compound, symmetry, system, observed, functional, remark, result
Mg2Cu2SnGe, P-4m2, -, -, r2SCAN+rVV10, -, reflectance contrast between polarisations at 633 nm 2 points; color coordinate difference a* − b* 71
neodymium nickel tantalum oxide Nd₃Ni₂TaO₉, "P2₁/c, monoclinic", -, -, r2SCAN, 4f moments left out, maximum local magnetic moment 1.59 μB; magnetization 0.00 T; energy change from FM to the most stable non-FM ordering -94 meV per magnetic atom
zirconium aluminum carbide Zr₅Al₃C, "P6₃/mcm, hexagonal", -, -, r2SCAN, -, average interband ε2 from 800 to 2500 nm 31.1; spectrally averaged (700–1350 nm) volume-normalised absorption of a small nanosphere in water 5.0 μm² per μm³; spectrally averaged (400–700 nm) volume-normalised absorption of a small nanosphere in water 16.6 μm² per μm³
silver(I) nitrate (AgNO₃), "R3c, rhombohedral", -, AgNO3 (Pbca): volume = 12.97 Å³/atom (diffraction), r2SCAN+rVV10, -, V/N 12.0 Å³ per atom
magnesium tungsten oxide Mg₂WO₅, "Cmcm, orthorhombic", -, Mg2WO5 (monoclinic): density = 5.6 g/cm³, r2SCAN, -, ρ_calc 5.42 g/cc; cohesive energy 5.86 eV per atom
lanthanum indium oxide La₂InO₂, "I4/mmm, tetragonal", -, -, r2SCAN, -, K0 56 GPa
Ni4SiB, P-6, "(12-32) surface, no spin", -, r2SCAN, -, E_surf 2.26 J/m^2
cesium zinc telluride Cs₂ZnTe₂, "Ibam, orthorhombic", -, -, HSE06, -, theoretical band gap 3.03 eV
chromatite (calcium chromate), -, -, -, r2SCAN+U, -, ion-clamped dielectric constant 3.41; minimum optical vibrational frequency 59 cm-1; maximum zone-center phonon frequency with LO-TO splitting 1025 cm-1; 1/ε∞ − 1/ε_0 0.168
ordered Sn₀.₂₅Ge₀.₅Si₀.₂₅, "I-42d, tetragonal", -, -, HSE06, -, E_form 0.04 eV per atom
strontium ruthenium oxide SrRu₂O₆, "P-31m, trigonal", start: r²SCAN, "band gap = 0.4 eV (single crystal, 10 K, Ru L3 RIXS)", G0W0@r2SCAN, -, r2SCAN+G0W0 band gap 1.61 eV; G0W0/r2SCAN lowest spin-allowed direct bandgap 1.75 eV; energy separation between spin-up and spin-down conduction band edges from one-shot GW on r2SCAN 0.00 eV; energy separation between the spin-up and spin-down valence band maxima in single-shot GW starting from r2SCAN 0.00 eV
lithium carbide LiC₆, "P6₃/mmc, hexagonal", -, -, r2SCAN, -, K0 160 GPa
Cs₅TlSc₂(BO₃)₄, "P-3m1, trigonal", -, -, r2SCAN, -, magnetization M 0.00 μB per atom
skutterudite Co₂Ge₃Te₃, "R-3, rhombohedral", -, -, r2SCAN, -, K0 92 GPa
NaSrCa₂Nb₄O₁₂, "Pm, monoclinic", -, -, r2SCAN, -, E_form -3.00 eV per atom
LiWSbO₆, "R3, rhombohedral", -, -, r2SCAN, -, ion-clamped dielectric constant 4.81; lowest Γ-point optical vibrational wavenumber 172 cm-1; maximum zone-center phonon frequency with LO-TO splitting 953 cm-1; average polar-mode frequency ⟨ω⟩ 223 cm-1